Simulation summary

PBEsol0 run on BeCd5S4Te2 (P3m1) finished: theoretical band gap = 1.24 eV
PET-OMAD-S (machine-learned potential) run on CdMg4S2Se3 (Imm2) finished: volume = 25.1 Å³ per atom
GGA-PBEsol run on Co7Al (Fm-3m), +0.75% biaxial strain in the (001) plane finished: density = 8.566 g/cm³, mean distance to the nearest neighbour = 2.463 Å, shortest distance from Al to its first shell of neighbours = 2.463 Å, longest distance from Al to its first shell of neighbours = 2.484 Å, strain normal to the (001) plane = -0.967 %
GGA-PBEsol run on InAl3N4 (Pm), +3% biaxial strain in the (001) plane, other dimensions held finished: lowest optical phonon at the zone centre (negative if imaginary) = 136.4 cm⁻¹, mean electronic relative permittivity = 5.481, long-wavelength refractive index (mean over directions) = 2.341
r²SCAN run on Ti2C (P-3m1) finished: density of states within about 0.2 eV of the Fermi level = 0.709 states/eV per atom, mean Fermi velocity = 2.688 10⁵ m/s, shear modulus (Hill average) = 57.74 GPa, Young's modulus (Hill average) = 152.8 GPa, elastic constant C11 = 361.1 GPa, elastic constant C12 = 67.85 GPa
evGW0@r2SCAN run on Mg2Ti2Ir2InAl (P-4m2), -0.5% biaxial strain in the (001) plane finished: theoretical smallest direct gap = 1.351 eV, median energy of the optical transitions = 2.994 eV
r²SCAN run on Hg3ZnS2Te2 (P3m1) (remark: without LO-TO splitting) finished: highest zone-center phonon = 301 cm⁻¹
GGA-PBEsol run on CaPt2ZnGe (P4/nmm), on the lattice of CaPt2ZnSi finished: density of states within about 0.2 eV of the Fermi level = 0.485 states/eV per atom, elastic constant C11 = 149.5 GPa, elastic constant C12 = 96.86 GPa, elastic constant C13 = 141.1 GPa, elastic constant C33 = 218.2 GPa, elastic constant C44 = 39.01 GPa
HSE06 run on PbZnSe2 (C2/m) finished: theoretical band gap = 0.73 eV
PET-MAD-S 1.6 (machine-learned potential) run on In4Ga4SeSTe6 (Pm) finished: volume = 26.3 Å³ per atom
WC run on ScSnIO6 (P312) (remark: doubtful) finished: hole mass (harmonic mean over directions) = 2.474 m_e
GGA-PBEsol run on CsLaPbF6 (P31c), P3 order with 100% unlike pairs finished: electron effective mass = 2.47 electron masses
HSE06+D3(BJ) run on UO2Br (Cmcm), +1.6% uniaxial strain along [100] finished: volume = 20.3 Å³ per atom; vs experiment: unstrained UO2Br (Cmcm): volume = 20.63 Å³/atom (diffraction)
HSE06 run on Y2AlBN4 (P-6m2), on the lattice of In2AlBN4 finished: theoretical band gap = 0.00 eV
GGA-PBEsol run on Pb4S2SeTe (R-3m), R-3m order with 20% unlike pairs (remark: doubtful: the gap is so narrow that the bands may be inverted) finished: electron effective mass = 0.12 electron masses
HSE06+D3(BJ) run on C2H4S2 (Pna21) finished: theoretical band gap = 3.09 eV
PET-OMAD-S (machine-learned potential) run on Zr4TaC3N2 (R-3m) finished: formation energy = -1.37 eV per atom
HSE06 run on In3AlNAs3 (P3m1), on the lattice of Ga3AlNAs3 finished: theoretical band gap = 0.00 eV
HSE06 run on Mg2LaZnAs3 (P6_3/mmc), on the lattice of Mg2LaZnP3 finished: theoretical band gap = 0.83 eV
PBEsol+SOC run on CoCu (P4/nmm), at 10 GPa finished: density of states within about 0.2 eV of the Fermi level = 0.953 states/eV per atom, largest spin moment on one atom = 1.469 μB, largest orbital moment on one atom, in size = 0.064 μB
PBEsol+DMFT run on VTe2 (vanadium ditelluride) (P6_3mc) finished: largest lasting moment of a d shell in the paramagnet = 1.046 μB, largest instantaneous moment of a d shell = 2.145 μB, mass enhancement of the quasiparticles = 2.010
r2SCAN+D3(BJ) run on ReF6 (rhenium hexafluoride) (R-3) finished: lattice constant c = 13.48 Å, density = 5.088 g/cm³, mean distance to the nearest neighbour = 1.838 Å, shortest distance from Re to its first shell of neighbours = 1.838 Å, longest distance from Re to its first shell of neighbours = 1.838 Å; vs experiment: ReF6 (cubic, Im-3m): density = 4.06 g/cm³ (solid, not liquid)
r2SCAN-L run on Y3P2Bi (P-3m1), on the lattice of Y3As2Bi finished: density of states within about 0.4 eV of the Fermi level = 0.210 states/eV per atom
r²SCAN run on MgNi2Te3 (P6_322), +1.6% biaxial strain in the (0001) plane, other dimensions held finished: mean distance to the nearest neighbour = 2.757 Å, shortest distance from Te to its first shell of neighbours = 2.712 Å, longest distance from Te to its first shell of neighbours = 2.847 Å
HSE06 run on TiBi2RuO6 (R3) finished: formation energy = -1.58 eV per atom
TPSS run on CuGaTe2 (copper gallium telluride) (I4/mcm) finished: density of states within about 0.2 eV of the Fermi level = 0.235 states/eV per atom
vdW-DF2 run on Al4BP5 (R3m) finished: electron effective mass = 0.19 electron masses
r²SCAN run on Co4AgTi5 (P4/mmm) finished: magnetic moment = 0.48 μB per atom
MACE-MPA-0 (machine-learned potential) run on Pd8Tl (I4/mmm) (remark: without LO-TO splitting) finished: highest zone-center phonon = 170 cm⁻¹
r²SCAN run on RuRh4Ni5 (P3m1), +0.75% biaxial strain in the (0001) plane finished: lattice constant a = 2.654 Å, lattice constant c = 20.51 Å, density = 10.70 g/cm³, mean distance to the nearest neighbour = 2.528 Å, shortest distance from Ru to its first shell of neighbours = 2.516 Å, longest distance from Ru to its first shell of neighbours = 2.654 Å
GGA-PBEsol run on Au2InBi2 (P21/m) (remark: doubtful) finished: density of states within about 0.2 eV of the Fermi level = 0.357 states/eV per atom
MVS run on C12H14Cl4N4O2Pt (P-1), at 3 GPa finished: theoretical smallest direct gap = 1.995 eV